GdMn3V4O12 in Im-3 was studied in r²SCAN+U, where its ΔEf equals -2.55 eV atom⁻¹.

Within HSE06+D3, alpha-ferric oxide in R-3c is found to have a net spin moment of 0.00 μB per atom. Experimentally, it has a saturation moment per atom of 0.002 μB (α (hematite), in a saturating field, along perpendicular to [111], weak ferromagnetic moment of canted antiferromagnet).

IrSBr in R-3 was studied in r²SCAN+rVV10, where its atomic volume equals 19.9 A^3/atom.

KTaB2O6 in R-3 was studied in DFT (r2SCAN), where its ΔEf equals -2.77 eV atom⁻¹.

CdCuBS3 in Cc was studied in HSEsol, where its calculated energy gap equals 2.46 eV.

Within DFT (r2SCAN), NaBi(CO3)2 in I222 is found to have a ΔEf of -1.54 eV atom⁻¹.

Within hybrid DFT (HSE06), Rb2SeBr6 in Fm-3m is found to have a calculated energy gap of 2.28 eV.

Within DFT (r2SCAN), B20 RhGe in P213 is found to have a B0 of 97 GPa.

RhSb in P63/mmc was studied in the RPA on formation and cohesion (on PBEsol's orbitals), where its compound formation energy from RPA total energies equals -0.51 eV atom⁻¹ and its RPA cohesive energy equals 4.57 eV atom⁻¹.

CrTlS2 in Cm was studied in DFT (PBE), where its ΔEf equals -0.58 eV atom⁻¹.

TaHg2Br6 in P-1 was studied in hybrid DFT (HSE06), where its calculated direct gap Eg^dir equals 1.94 eV.

Within hybrid DFT (HSE06), wurtzite CdTe in P63mc is found to have a calculated energy gap of 1.61 eV. In the lab, CdTe (wurtzite, P63mc) shows a band gap of 1.53 eV (nanostructure, micro-photoluminescence).

Within r²SCAN+rVV10, AgCsAt2 in Cmcm is found to have a net spin moment of 0.00 μB per atom.

iron phosphate in P63 was studied in r²SCAN+U, where its atomic volume equals 20.7 A^3/atom. Experiment gives FePO4 (P3121) a volume of 13.66 Å³/atom (293 K, diffraction).

Within DFT (r2SCAN), CaZnC4N4 in P4/nbm is found to have a net spin moment of 0.00 μB per atom.

Within DFT (r2SCAN), SnAu2Mn6 in I4/mmm is found to have an atomic volume of 16.3 A^3/atom.

TcMo2W2N3 in P3m1 was studied in PBEsol, from the elastic constants, where its compressional wave speed in the polycrystal equals 6.81 km s⁻¹, its polycrystalline transverse sound velocity equals 3.70 km s⁻¹ and its θD from the elastic constants Cij equals 547 K.

CaYMnGe2 in Cmcm was studied in DFT (r2SCAN), where its E_hull (compound itself excluded from the hull) equals 47 meV per atom.

Within a study of an altermagnet's splitting in HSE06 (with r²SCAN's k-mesh correction), PdNiF4 in P21/c (remark: from a coarse k-mesh) is found to have a HSE06 mean altermagnetic band splitting of 0.041 eV.

Within DFT (r2SCAN), MgCu2O4 in C2/c (element: Li) is found to have an average binding energy of interstitial Li of 3.47 eV atom⁻¹, an average Li intercalation voltage of 3.47 V, a volume expansion upon Li insertion of -2.2 %, an inserted Li per f.u. of 1 and a decomposition energy after filling with lithium (negative if stable) of 30 meV per atom.

Within DFT (r2SCAN), Al2CuIr in Cmme is found to have a ρ of 9.68 g/cm^3, an E_hull (compound itself excluded from the hull) of -40 meV per atom, an atomization energy per atom of 5.27 eV atom⁻¹ and a density of states at the Fermi level of 0.08 per eV per atom.

Within PBEsol+DMFT at 600 K with a fixed double counting, paramagnetic, FeCrYSi2 in I-4m2 (double counting: fixed, kelvin: 600) is found to have a DMFT-calculated electronic gap of the paramagnet of 0.0 eV, a DMFT local moment m_loc on long timescales of 2.1 μB and an instantaneous local moment from dynamical mean-field theory of 2.80 μB.

CrAl2HgCl8 in P-4 was studied in r²SCAN+U, where its atomic volume equals 29.4 A^3/atom.

NbLuBa2O6 in I4/m was studied in hybrid DFT (HSE06), where its calculated direct gap Eg^dir equals 4.54 eV.

ThCa2Br6 in P21/m was studied in r²SCAN+rVV10, where its net spin moment equals 0.00 μB per atom.

Al2BiYO6 in Pmc21 was studied in DFT (r2SCAN), where its ΔEf equals -2.94 eV atom⁻¹.

MnFeO(PO4) in C2/c was studied in r²SCAN+U+rVV10, where its highest magnetic moment on any atom equals 4.16 μB, its magnetization equals 0.00 T and its lowest energy among non-FM spin configurations, referenced to FM equals -120.5 meV per magnetic atom.

Within DFT (r2SCAN), ReCaO3 in R-3c is found to have a calculated direct gap Eg^dir of 1.59 eV.

ZnCu2Ba2Se4 in Fddd was studied in r²SCAN+rVV10, where its ρ equals 5.37 g/cm^3, its E_hull (compound itself excluded from the hull) equals 325 meV per atom and its atomization energy per atom equals 3.79 eV atom⁻¹.

Within DFT (r2SCAN), TiBa3S5 in I4/mcm is found to have a ΔEf of -2.20 eV atom⁻¹.

Within r²SCAN+D4, ScZr2Cl3 in C2/m is found to have a net spin moment of 0.00 μB per atom.

Within hybrid DFT (HSE06), ReMnSm2O6 in P21/c is found to have an atomic volume of 12.4 A^3/atom.